We ran PBEsol on ordered Sn0.125Ge0.875 (No. 115) and found that its computed band gap Eg is 0.00 eV. As measured, Sn0.125Ge0.875 (alloy, Fd-3m) has a band gap of 0.49 eV (film, 4 K, photoluminescence peak).
When ordered Cd0.2Hg0.6Zn0.2S (No. 160) (under 0.5 GPa pressure) is calculated with PET-OMat-S (machine-learned potential), the cell volume per atom is 25.2 Å³ per atom.
When YTaO4 (No. 119) (at the lattice parameters of ScTaO4) is calculated with SCAN+rVV10, the computed min. direct gap is 3.606 eV. Experimentally, unstrained YTaO4 (C2/c) has a band gap of 5.0 eV (transmittance).
When RhSn2 (I4/mcm) (-1% biaxial strain in the (001) plane) is calculated with r²SCAN, the DOS near EF (about ±0.2 eV) is 0.382 states/eV per atom, the E(ε) − E(0) is 2.930 meV/atom and the average in-plane stress (tensile positive) is -2.385 GPa.
When Ba2AlNbO6 (No. 225) is calculated with MACE-MPA-0+D3(BJ) (machine-learned potential), the formation enthalpy is -3.12 eV per atom.
When H2AlBr5 (P1) is calculated with PET-OMat-S+D3(BJ) (machine-learned potential), the cell volume per atom is 27.4 Å³ per atom.
When MgPd5Te (P4/mmm) is calculated with PET-OMat-S (machine-learned potential), the G_Hill is 43.76 GPa, the Young's modulus E in the Hill approximation is 117.1 GPa, the C11 is 160.3 GPa, the C12 is 89.27 GPa, the C13 is 107.5 GPa and the C33 is 156.9 GPa.
When AgZn2GaTe4 (No. 121) is calculated with PET-OMat-S (machine-learned potential), the wavenumber of the lowest-lying optical phonon at the Brillouin zone centre (negative if imaginary) is 37.43 cm-1, the orientation-averaged phonon thermal conductivity at 300 K is 3.478 W/m·K, the κL perpendicular to c at 300 K is 3.562 W/m·K, the lattice thermal conductivity in the c direction at 300 K is 3.310 W/m·K and the direction-averaged lattice contribution to the thermal conductivity at 300 K with every element isotopically pure is 3.513 W/m·K.
When YScCu2O2S2 (P4mm) is calculated with TASK, the average electron effective mass is 1.87 m_0.
We ran r²SCAN on Cs5AgCl4 (No. 139) (at the lattice parameters of Cs5AgBr4) and found that its average nearest-neighbor distance is 3.588 Å and its average nearest-neighbor distance at the 6-coordinate Cl site is 3.664 Å.
We ran HSE06 on CsInCdBr6 (No. 149) and found that its formation enthalpy is -1.28 eV per atom.
When Cs2Na2OAt2 (I4/mmm) is calculated with HSE06, the computed min. direct gap is 2.360 eV, the G_Hill is 4.41 GPa, the Young's modulus E in the Hill approximation is 11.67 GPa, the C11 is 21.84 GPa, the C12 is 21.08 GPa and the C13 is 2.34 GPa.
We ran PBEsol on Y6WO12 (No. 148) (+2.4% [0001] uniaxial strain) and found that its cell volume per atom is 13.4 Å³ per atom. Experimentally, unstrained Y6WO12 (R-3) has a volume of 13.45 Å³/atom (diffraction).
We ran rigid-ion Morse (force field) on ordered Mg0.4Zn0.6O (No. 139) (+2% equibiaxial strain in (001)) and found that its cell volume per atom is 9.5 Å³ per atom.
We ran LAK on InSbO3 (No. 160) (remark: doubtful) and found that its orientationally averaged effective hole mass (harmonic average) is 2.031 m_0.
We ran LDA on ordered Ga0.5Al0.5P0.5As0.5 (No. 160) (-2% [0001] uniaxial strain) and found that its computed band gap Eg is 1.03 eV.